SrFePdGe$_2$(100) surface (#119), 8.5-Å-thick slab by PBEsol => density of states within about 0.2 eV of the Fermi level 0.661 states/eV per atom, spin polarisation near the Fermi level -17.58 %, largest spin moment on one atom 2.127 μB
MoN(10-10) surface (#194), 7.4-Å-thick slab by r2SCAN => work function 4.76 eV; vs experiment: MoN (phase not stated): work function 5.33 eV (capacitor top electrode material)
ordered HgSe$_{0.25}$S$_{0.75}$ (#215) by PET-MAD-S 1.6 (machine-learned potential) => energy of formation -0.23 eV/atom
Ge3Si3C2 (P3m1), neutral Ge vacancy (next to 1 C), 32-atom cell by GFN1-xTB (tight binding) => density of states within about 0.4 eV of the Fermi level 0.209 states/eV per atom
W3GeSi5 (Fmm2), neutral W vacancy (next to 3 Ge and 7 Si), 27-atom cell by r2SCAN => mean outward shift of the defect site's first shell of neighbours -0.023 Å, largest shift of a host atom 0.181 Å
Bi$_2$Sb$_2$STe$_5$ (#1) by SevenNet-l3i5+D3(BJ) (machine-learned potential) => volume 31.3 Å³/atom
ordered K$_4$Sb$_{0.5}$P$_{2.5}$ (#38) by r²SCAN+D3(BJ) => density of states within about 0.4 eV of the Fermi level 0.247 states/eV per atom
Ge$_2$SiP$_3$ (#8), two-dimensional structure, 1 layer thick by LDA => ionization energy 5.79 eV
Rh, (111) film, about 11 Å thick, with Au for the outermost Rh by PW91 => density of states within about 0.2 eV of the Fermi level 1.139 states/eV per atom
PdSe2 (Pa-3), (001) surface, 12.5 Å film by PBEsol => work function 4.89 eV; vs experiment: PdSe2 (puckered pentagonal layered, Pbca): work function 4.88 eV (film, 20 layers, Kelvin probe force microscopy)
HfZrTiSe6, neutral Hf vacancy in a sheet, 36-atom cell by PBEsol => work function 6.01 eV
Al$_2$O$_3$(11-20) surface (#148), 9.6-Å-thick slab by rSCAN => electron affinity 3.47 eV; vs experiment: Al2O3 (phase not stated): electron affinity 1 eV
brunogeierite (GeFe$_2$O$_4$) by RPBE (remark: doubtful: it includes the strain energy of another functional's geometry) => energy of formation -1.07 eV/atom
BiSbSeTe2 (C2/m), sheet, 3 layers by HSE06@PBE => electron affinity 4.39 eV
TiNbRu$_4$Al$_2$ (#166) by PBE (remark: doubtful) => density of states within about 0.4 eV of the Fermi level 0.467 states/eV per atom
theta-Al$_2$Cu by r2SCAN => lattice constant a 5.988 Å, lattice constant c 4.813 Å; vs experiment: a = 6.064, c = 4.888 Å (C16 type)
ZrTiSi2 (Pmn21) by PBE => energy of formation -0.84 eV/atom
W, (110) film, about 9 Å thick, with Ta for the outermost W by LDA => density of states within about 0.2 eV of the Fermi level 0.608 states/eV per atom
GeAsSe (Pnna), sheet, 2 layers by PBE+D3(BJ) => electron affinity 3.93 eV
InAl$_4$P$_3$As$_2$(010) surface (#8), 6.0-Å-thick slab by PBE+D3(BJ) => electron affinity 4.93 eV
9R-ZnS(11-20) surface, 5.8-Å-thick slab by HSE06 => calculated band gap 3.81 eV; vs experiment: bulk ZnS (phase not stated): band gap 3.54 eV (298 K)
BaSi(100) surface (#63), 9.9-Å-thick slab by PBEsol => calculated band gap 0.00 eV
CrP, slab cut parallel to the (001) plane, ≈9 Å thick, P → Sb substitution at the outermost P sites by LDA => net moment 0.38 μB/atom
In$_5$AlN$_6$ (#8), Hg on the In site (Hg$_\text{In}$) (site 4 of 5), 1 in every 15 substituted by PBEsol => substitution energy 3.25 eV